DFT results

| Crystal | Space group | Case | experimental value | Functional | Remark | Result |
|---|---|---|---|---|---|---|
| GeSi₂N₄ | P2₁/m | Ga_Ge, site fraction 1/4 | - | RPBE | doubtful: the moment doesn't fit the electron count, so bands are partly filled on this k-mesh | theoretical max. energy gap near E_F 3.656 eV; theoretical HOMO-LUMO energy gap ΔE_HL 0.000 eV |
| yttrium indium vanadium oxide (YInV₂O₈) | I4̄ | - | - | rSCAN | - | theoretical max. energy gap near E_F 2.416 eV; theoretical HOMO-LUMO energy gap ΔE_HL 2.416 eV |
| rutile TiO₂ | - | S_O, site fraction 1/16 | undoped TiO2 (rutile, P42/mnm): band gap = 3.05 eV (approximate) | HSE06 | - | theoretical max. energy gap near E_F 2.696 eV; theoretical HOMO-LUMO energy gap ΔE_HL 2.696 eV |
| indium gallium nitride (InGa₄N₅) | I4̄ | - | InGa4N5 (alloy, P63mc): band gap = 2.66 eV (film, 45 nm, band-edge photoluminescence peak) | HSE06 | - | theoretical max. energy gap near E_F 2.350 eV; theoretical HOMO-LUMO energy gap ΔE_HL 2.350 eV |
| aluminum oxide (Al₂O₃) | R3m | - | Al2O3 (phase not stated): band gap = 8.8 eV (approximate) | HSE06@PBE | - | theoretical max. energy gap near E_F 6.071 eV; theoretical HOMO-LUMO energy gap ΔE_HL 6.071 eV |
| orthorhombic MgSiN2 | Pna21 | Al substituting for Si, 25% Al | undoped MgSiN2 (wurtzite-type superstructure, orthorhombic, Pna21): band gap = 5.6 eV (powder, X-ray absorption and emission spectroscopy) | HSE03 | - | theoretical max. energy gap near E_F 4.490 eV; theoretical HOMO-LUMO energy gap ΔE_HL 0.000 eV; net spin magnetization integrated over the cell 1 μB; largest local magnetic moment (spin contribution) 0.157 μB |
| CuAu-ordered Ga₂PAs | - | Ge_As, site fraction 1/8 | undoped GaP0.5As0.5 (alloy, F-43m): band gap = 2.05 eV | LDA | - | theoretical max. energy gap near E_F 0.911 eV; theoretical HOMO-LUMO energy gap ΔE_HL 0.000 eV |
| Al₂TeSe | - | sheet | - | HSE06@PBE | - | theoretical max. energy gap near E_F 2.235 eV; theoretical HOMO-LUMO energy gap ΔE_HL 2.235 eV |
| SnSiC₂ | P3m1 | Sn_Si⁰ (site 3 of 3), 36-atom simulation cell | - | BLYP | - | theoretical max. energy gap near E_F 1.337 eV; theoretical HOMO-LUMO energy gap ΔE_HL 1.337 eV |
| magnesium mercury sulfide (MgHgS₂) | R3m | - | - | PBE | - | theoretical max. energy gap near E_F 0.776 eV; theoretical HOMO-LUMO energy gap ΔE_HL 0.776 eV |
| Ge₃Si₃N₈ | P6̄ | Sb_Si, site fraction 1/6 | - | PBE | - | theoretical max. energy gap near E_F 1.539 eV; theoretical HOMO-LUMO energy gap ΔE_HL 0.000 eV |
| thallium aluminum fluoride (TlAlF₄) | I4/mcm | Zn_Al, site fraction 1/4 | - | RPBE | doubtful: the moment doesn't fit the electron count, so bands are partly filled on this k-mesh | theoretical max. energy gap near E_F 4.165 eV; theoretical HOMO-LUMO energy gap ΔE_HL 0.000 eV |
| copper scandium selenide (CuScSe₂) | I4̄2d | Cd_Sc, with 25% cadmium | - | PBEsol | - | theoretical max. energy gap near E_F 1.244 eV; theoretical HOMO-LUMO energy gap ΔE_HL 0.000 eV |
| trigonal Se | P3₂21 | - | band gap = 1.74 eV (hexagonal, 300 K) | revPBE+D3(BJ) | - | theoretical max. energy gap near E_F 0.480 eV; theoretical HOMO-LUMO energy gap ΔE_HL 0.480 eV |
| strontium lead titanium oxide (SrPbTi₂O₆) | Pmm2 | N_O (site 2 of 4), with 8.33% nitrogen | Pb0.5Sr0.5TiO3 (alloy): optical gap = 3.55 eV (film) | r2SCAN | - | theoretical max. energy gap near E_F 0.826 eV; theoretical HOMO-LUMO energy gap ΔE_HL 0.565 eV |
| zinc-blende MgSe | F4̄3m | Fe_Mg, site fraction 1/27 | undoped MgSe (zinc blende, F-43m): band gap = 4.05 eV (300 K) | r2SCANh | doubtful | theoretical max. energy gap near E_F 2.392 eV |
| CdZnSSe | Cm | Cdᵢ⁰, 36-atom simulation cell | Cd0.5Zn0.5S0.5Se0.5 (wurtzite, P63mc): band gap = 2.43 eV (film, 300 K, optical transmission) | PBE+D3 | doubtful | theoretical max. energy gap near E_F 0.375 eV |
| h-WO₃ | P6/mmm | - | WO3 (P6/mmm): band gap = 2.81 eV (nanostructure, UV-vis diffuse reflectance) | vdW-DF | - | theoretical max. energy gap near E_F 0.532 eV; theoretical HOMO-LUMO energy gap ΔE_HL 0.532 eV |
| Ge₄Si | P1̄ | - | Ge0.8Si0.2 (diamond, random alloy, Fd-3m): band gap = 0.85 eV (300 K) | B3LYP | - | theoretical max. energy gap near E_F 1.335 eV; theoretical HOMO-LUMO energy gap ΔE_HL 1.335 eV |
| wurtzite AlP | P6₃mc | - | AlP (F-43m): band gap = 2.5 eV (300 K) | LDA | - | theoretical max. energy gap near E_F 1.819 eV; theoretical HOMO-LUMO energy gap ΔE_HL 1.819 eV |
| titanium tin oxide (TiSnO₄) | Pmn2₁ | V_Sn⁰, 24-atom simulation cell | - | HSEsol | - | theoretical max. energy gap near E_F 1.241 eV; theoretical HOMO-LUMO energy gap ΔE_HL 1.111 eV; net spin magnetization integrated over the cell 3.999 μB; largest local magnetic moment (spin contribution) 0.690 μB |
| tungsten molybdenum selenide (WMoSe₄) | P6̄m2 | at a (0001) biaxial strain of +3% | Mo0.5W0.5Se2 (monolayer, P63/mmc): optical gap = 1.65 eV (monolayer, 12 K, photoluminescence) | GFN1-xTB (tight binding) | - | theoretical max. energy gap near E_F 0.849 eV; theoretical HOMO-LUMO energy gap ΔE_HL 0.849 eV |
| HfSiC₂ | P6₃mc | Si_C⁰ (next to 1 Hf and 3 Si), 32-atom simulation cell | - | PBE0@PBE | - | theoretical max. energy gap near E_F 1.999 eV; theoretical HOMO-LUMO energy gap ΔE_HL 1.999 eV |
| Pb₂SSe | P4/nmm | Sb_S, site fraction 1/8 | undoped PbS0.5Se0.5 (alloy, Fm-3m): band gap = 0.33 eV (300 K) | r2SCAN | - | theoretical max. energy gap near E_F 0.343 eV; theoretical HOMO-LUMO energy gap ΔE_HL 0.000 eV |
| potassium platinum selenide (KPt₂Se₃) | R3̄m | Ir_Pt (6-fold site), site fraction 1/8 | - | PBE | - | theoretical max. energy gap near E_F 0.918 eV; theoretical HOMO-LUMO energy gap ΔE_HL 0.000 eV |
| Hf₃S₄Se₂ | P3̄m1 | Se_S⁰ (site 1 of 2), 36-atom simulation cell | - | HSE06@PBE | - | theoretical max. energy gap near E_F 0.854 eV; theoretical HOMO-LUMO energy gap ΔE_HL 0.854 eV |
| Li₆MgCl₈ Suzuki phase | - | V_Cl⁰ (6-fold site), 30-atom simulation cell | - | HSE03 | - | theoretical max. energy gap near E_F 4.365 eV; theoretical HOMO-LUMO energy gap ΔE_HL 0.780 eV; net spin magnetization integrated over the cell 0.987 μB; largest local magnetic moment (spin contribution) 0.018 μB |
| GaAl₂P₂As | Imm2 | Al_Ga⁰, 30-atom simulation cell | - | HSE06@PBE | - | theoretical max. energy gap near E_F 2.104 eV; theoretical HOMO-LUMO energy gap ΔE_HL 2.104 eV |
| Al₃PAs₂ | P3m1 | Ge_P, site fraction 1/4 | - | PBEsol0 | - | theoretical max. energy gap near E_F 1.559 eV; theoretical HOMO-LUMO energy gap ΔE_HL 0.000 eV |
| ZnSiO₃ | P1̄ | - | - | PBEsol | - | theoretical max. energy gap near E_F 2.997 eV; theoretical HOMO-LUMO energy gap ΔE_HL 2.997 eV |
| 2H-AlN | - | In_Al, site fraction 1/18 | undoped AlN (wurtzite, P63mc): band gap = 6.2 eV (300 K, direct) | HSE06@PBE | - | theoretical max. energy gap near E_F 4.986 eV; theoretical HOMO-LUMO energy gap ΔE_HL 4.986 eV |
| Be5CdO6 | Cm | neutral Be vacancy (site 3 of 5), 36-atom cell | - | HSE06+D3(BJ)-ATM | - | theoretical max. energy gap near E_F 3.045 eV; theoretical HOMO-LUMO energy gap ΔE_HL 0.135 eV; net spin magnetization integrated over the cell 2 μB; largest local magnetic moment (spin contribution) 0.527 μB |